DFT results

## CuSbH4 (Cmmm)
LDA results
density of states at the Fermi level: 0.210 states/eV per atom

## paraelectric hexagonal MnYO3
PW91 results
remark: doubtful: it includes the strain energy of another functional's geometry
formation energy: -2.73 eV per atom

## SiO2 (C2)
PBE+D3 results
calculated smallest direct gap: 6.231 eV
measured: SiO2 (P42/mnm): optical gap = 8.75 eV (single crystal, 290 K, optical absorption threshold)

## GeGa2Se2Te2 (I-4m2)
r2SCAN results
density: 5.996 g/cm³
mean distance to the nearest neighbour: 2.694 Å
lattice constant a: 5.551 Å
lattice constant c: 11.24 Å
mean distance from the Ga site to its 6 nearest neighbours: 2.746 Å

## ZrCuSi2 (zirconium copper silicide) (P4/nmm), biaxially strained by -1% in the (001) plane
r2SCAN results
volume: 15.3 Å³ per atom

## Mg2AsI (R3m)
PBEsol results
shear modulus (Hill average): 9.26 GPa
Young's modulus (Hill average): 24.63 GPa
elastic constant C11: 56.72 GPa
elastic constant C12: 31.64 GPa
elastic constant C13: 9.60 GPa

## 15R-ZnS (R3m)
PBE results
energy relative to the P63mc structure: 0.37 meV/atom

## ordered InP0.5Sb0.5 (R3m)
LDA results
volume: 29.2 Å³ per atom

## InYSi2O7 (C2)
SevenNet-l3i5 (machine-learned potential) results
remark: without LO-TO splitting
highest zone-center phonon: 1045 cm⁻¹

## InGaSeTe (P-6m2)
PBE+D3(BJ) results
remark: without LO-TO splitting
highest zone-center phonon: 288 cm⁻¹

## ordered SnS0.5Se0.5 (Pmm2)
PBE results
remark: without LO-TO splitting
highest zone-center phonon: 121 cm⁻¹

## GaAs (P63/mmc)
PBE results
density of states within about 0.2 eV of the Fermi level: 0.445 states/eV per atom
mean Fermi velocity: 8.525 10⁵ m/s
energy relative to the zinc blende structure: 350.0 meV/atom

## InB2N3 (Fmm2)
vdW-DF-cx results
electron effective mass: 0.40 electron masses

## intermetallic CoCu (P2/m)
PBEsol results
lattice constant a: 4.389 Å
lattice constant b: 2.445 Å
lattice constant c: 6.072 Å
density: 9.364 g/cm³
mean distance to the nearest neighbour: 2.424 Å
β of the conventional cell: 90.44 °

## W2MoO9 (tungsten molybdenum oxide) (Cmmm), uniaxial strain ∥ [010]: -2.25%
PBEsol results
longest distance from W to its first shell of neighbours: 1.915 Å
mean transverse strain: 0.317 %

## Ge2C (P3m1)
WC results
calculated band gap: 0.00 eV